Compound  Space group  Case  Theory  Remark  Result  experiment
CdInAlO4  R3m  +1.5% equibiaxial strain in (0001), other strain components zero  LAK  -  calculated bandgap energy 1.52 eV  -
ScIn3Ga2N6  Cm  -  DFT (PBEsol)  -  density 6.128 g/cc; ⟨d_NN⟩ 2.020 angstrom; cell parameter a 12.51 angstrom; unit-cell parameter b 3.400 angstrom; length of lattice vector c 8.093 angstrom; lattice angle β of the conventional cell 105.2 deg  -
Li2NbTaO6  R3  -  DFT (PBE)  doubtful  hole effective mass m_h* harmonically averaged over directions 1.960 m0  -
LiBiO3  R-3c  -  HSE06@PBE  -  calculated minimum direct band gap 1.740 eV  LiBiO3 (Pccn): optical gap = 1.63 eV (diffuse reflectance)
HfNbO4  Cmmm  -  MACE-MPA-0 (machine-learned potential)  -  volume 12.6 A^3/atom  -
GeSi3  R3m  -  DFT (PBE)  without LO-TO splitting  maximum zone-center phonon frequency (no LO-TO splitting) 482 cm⁻¹  Si0.75Ge0.25 (diamond-type random alloy, Fd-3m): highest zone-centre phonon = 502 cm⁻¹ (film, 300 K, Raman scattering)
Ti2Nb2CoRu3  Fmmm  -  DFT (PBE)  doubtful  near-Fermi-level density of states (DOS, window half-width ≈ 0.2 eV) 1.116 states/eV per atom  -
Rb3Na2Br5  I4/mmm  +3% biaxial strain in the (001) plane  DFT (PBE)  -  electron effective mass 0.40 m0  -
MgCo7O8  P3m1  -  DFT (PBE)  not the ground state  magnetic moment per atom 1.30 μ_B/atom  -
CdCl2  R-3m  +1.5% biaxial strain in the (0001) plane  PBE+D3(BJ)  -  ε_s 7.3  -
V2S5  Cmmm  P = 1.5 GPa  DFT (LDA)  -  magnetic moment per atom 0.00 μ_B/atom  -
Ti3SnSe8  -  free-standing 2D crystal, ε_biax = -2% in plane  DFT (PBEsol)  -  electron work function 5.25 eV  -
WCo7  P4/mmm  -  vdW-DF-C09  -  magnetic moment per atom 0.98 μ_B/atom  -
ordered Nb0.4Ta0.6C  C2/m  -  rVV10  doubtful: it includes the strain energy of another functional's geometry  ΔH_f -0.55 eV/atom  -
LaTi2ScO6  Cm  -  DFT (PBEsol)  -  calculated bandgap energy 0.00 eV  -
Ga2Sb3N4As  Imm2  at the lattice parameters of Ga2Al3N4As  DFT (PBEsol)  doubtful  near-Fermi-level density of states (DOS, window half-width ≈ 0.2 eV) 0.306 states/eV per atom  -